Simulation summary

According to r²SCAN+rVV10 and r²SCAN, AlSiAsS (space group P3m1) has a C11 of 136 GPa, a C12 of 31.2 GPa, a C13 of 10.8 GPa, a C33 of 27.7 GPa, a C44 of 7.1 GPa and a C14 of -4.4 GPa.

At the r²SCAN+rVV10 and r²SCAN level, Ba3P4 (space group Fdd2) shows a C44 of 22.6 GPa, a C55 of 19.5 GPa and a C66 of 26.4 GPa.

At the DFT-r2SCAN level, In5S5Br (space group Pmn21) shows a C44 of 17.2 GPa, a C55 of 26.8 GPa and a C66 of 19.4 GPa.

According to r²SCAN+rVV10 and r²SCAN, CsErSiS4 (space group P212121) has a C11 of 62.1 GPa, a C12 of 16.7 GPa, a C13 of 10.8 GPa, a C22 of 79.2 GPa, a C23 of 11.7 GPa and a C33 of 52.3 GPa.

According to DFT-r2SCAN, AgCu2TaS4 (space group P-42m) has a C11 of 86.6 GPa, a C12 of 13.9 GPa, a C13 of 11.9 GPa, a C33 of 68.4 GPa, a C44 of 11.3 GPa and a C66 of 18.8 GPa.

According to r²SCAN+rVV10 and r²SCAN, Ge4Te3Se (space group R3m) has a C11 of 95.1 GPa, a C12 of 21.4 GPa, a C13 of 24.4 GPa, a C33 of 38.9 GPa, a C44 of 35.3 GPa and a C14 of 21.4 GPa.

According to DFT-r2SCAN, BeCdGe2As4 (space group I-4) has a C11 of 107 GPa, a C12 of 48.0 GPa, a C13 of 49.1 GPa, a C33 of 108 GPa, a C44 of 53.0 GPa and a C66 of 51.7 GPa.

At the r²SCAN+rVV10 and r²SCAN level, MgCd3Te4 (space group P-43m) shows a C11 of 52.2 GPa, a C12 of 36.5 GPa and a C44 of 19.0 GPa.

According to DFT-r2SCAN, gamma-Cu3SbS3 has a C44 of 24.9 GPa, a C55 of 26.6 GPa and a C66 of 14.1 GPa.

At the DFT-r2SCAN level, InTaO4 (space group Pnc2) shows a C11 of 294 GPa, a C12 of 156 GPa, a C13 of 108 GPa, a C22 of 275 GPa, a C23 of 152 GPa and a C33 of 252 GPa.

At the DFT-r2SCAN level, low cristobalite (SiO2) shows a C11 of 57.4 GPa, a C12 of 4.5 GPa, a C13 of -8.8 GPa, a C33 of 46.7 GPa, a C44 of 75.1 GPa and a C66 of 27.8 GPa. In the lab, it shows a C11 of 59.4 GPa (Brillouin scattering), a C12 of 3.8 GPa (single crystal, Brillouin scattering), a C13 of -4.4 GPa (Brillouin scattering), a C33 of 42.4 GPa (Brillouin scattering), a C44 of 67.2 GPa (single crystal, Brillouin scattering) and a C66 of 25.7 GPa (single crystal, Brillouin scattering).

According to DFT-r2SCAN, Ag3P11 (space group Cm) has a C44 of 37.9 GPa, a C55 of 32.1 GPa, a C66 of 33.3 GPa, a C15 of 4.1 GPa, a C25 of -0.5 GPa and a C35 of 0.0 GPa.

According to r²SCAN+rVV10 and r²SCAN, Ge7F16 (space group Cc) has a C44 of 16.1 GPa, a C55 of 16.8 GPa, a C66 of 9.7 GPa, a C15 of -2.5 GPa, a C25 of -0.6 GPa and a C35 of 2.0 GPa.

According to DFT-r2SCAN, CaTi2O2(PO4)2 (space group Fdd2) has a C44 of 65.9 GPa, a C55 of 95.1 GPa and a C66 of 76.9 GPa.

According to DFT-r2SCAN, Zr3Ni4Bi4 (space group I-42m) has a C11 of 194 GPa, a C12 of 62.2 GPa, a C13 of 60.7 GPa, a C33 of 187 GPa, a C44 of 52.6 GPa and a C66 of 57.3 GPa.

According to DFT-r2SCAN, In(NO3)3 (space group Cc) has a C11 of 18.8 GPa, a C12 of 2.1 GPa, a C13 of 10.9 GPa, a C22 of 24.4 GPa, a C23 of 10.0 GPa and a C33 of 28.4 GPa.